| crystal | space group | case | measured | method | volume [Å^3/atom] |
|---|---|---|---|---|---|
| Hf1 Mo1 O8 V2 | P2 | - | - | CHGNet 0.3.0 (machine-learned potential) | 12.8 |
| 1T-HfS₂ | - | - | - | PET-OMat-S+D3(BJ) (machine-learned potential) | 21.5 |
| ordered Ag₂Sb₀.₅As₀.₅ | P4mm | -3% axial strain in the [100] direction | - | PET-OMat-S (machine-learned potential) | 20.3 |
| Na2 O6 Si2 Zn1 | Fdd2 | +1.5% axial strain in the [010] direction | unstrained Na2 O6 Si2 Zn1 (Fdd2): volume = 12.87 Å³/atom (diffraction) | PET-OMat-S+D3(BJ) (machine-learned potential) | 12.9 |
| B3 C1 Os2 | Pmn2₁ | - | - | GGA-PBE | 9.1 |
| Nb2 Pd1 Si4 Zr1 | Pm | - | - | GGA-PBEsol | 15.7 |
| Cu1 Ge2 O5 Sn1 | P3m1 | - | - | rev-vdW-DF2 | 14.8 |
| Br6 Ti1 Zn1 | R3̄ | - | - | PET-OMat-S (machine-learned potential) | 27.6 |
| C3 Ta1 Ti1 V1 | I4mm | - | - | GGA-PBE | 10.2 |
| ordered Ge₀.₅Si₂.₅N₄ | R3̄m | external pressure of 9 GPa | - | PET-OMAD-S (machine-learned potential) | 8.3 |
| ordered Ga₀.₂Al₀.₈As | Imm2 | - | - | PET-MAD-S 1.6+D3(BJ) (machine-learned potential) | 22.6 |
| N3 Nb1 Ta1 Ti1 | Pmm2 | +1% axial strain in the [001] direction | - | PET-MAD-S 1.6 (machine-learned potential) | 10.5 |